Compound  Space group  System  Theory  Volume per atom [A^3/atom]  lab value
SrAl₂ZrO₆  Imm2  (001) in-plane biaxial strain of +0.8%  MACE-MPA-0 (machine-learned potential)  10.8  -
AuScHg₂  Fm3̄m  -  r2SCAN  19.9  -
4H-silicon carbide  P6₃mc  (0001) in-plane biaxial strain of -0.75%  PBE  10.4  unstrained SiC (R3m): volume 10.36 Å³/atom (diffraction)
Cd₆Se₅Te  Cm  (100) in-plane biaxial strain of -1.6%  PET-MAD-S 1.6 (machine-learned potential)  29.4  -
PbCd₄S₄Se  I4̄m2  -  LDA  26.4  -
cubic perovskite lanthanum aluminate  -  -3% uniaxial deformation along [111]  PET-OMAD-S (machine-learned potential)  10.7  unstrained LaAlO3 (Pm-3m): volume 11.08 Å³/atom (diffraction)
VMoN₂  P6̄m2  +0.5% uniaxial deformation along [112̄0]  PBE  9.5  -
ordered Ta₀.₅Nb₀.₅P  Pmma  -  SevenNet-l3i5 (machine-learned potential)  16.1  -
Cu2O  Pn-3m  +3% uniaxial strain along [111]  rigid-ion Morse (force field)  13.0  unstrained Cu2O (Pn-3m): volume 12.96 Å³/atom (diffraction)
Ga2PAs  F-43m  -  GFN1-xTB (tight binding)  23.2  -
NaGdO2  I41/amd  +3% biaxial strain in the (001) plane  PET-OMat-S (machine-learned potential)  14.9  unstrained NaGdO2 (I41/amd): volume 14.28 Å³/atom (diffraction)
Ga2PCl  R-3m  -  PET-OMAD-S (machine-learned potential)  19.4  -
alpha-tantalum  -  (001) in-plane biaxial strain of +1%  RPBE  18.7  unstrained Ta (Im-3m): volume 18.06 Å³/atom (diffraction)
Mn2Ir2SnSi  Pmn21  +2% biaxial strain in the (001) plane  PBE  16.1  -
ordered Sn₀.₅Ge₀.₅Te  Cm  -  PET-OMat-S (machine-learned potential)  30.8  -
2H-CuAlO2  P63/mmc  -2% biaxial strain in the (0001) plane  CHGNet 0.3.0 (machine-learned potential)  9.9  unstrained CuAlO2 (P63/mmc): volume 9.99 Å³/atom (diffraction)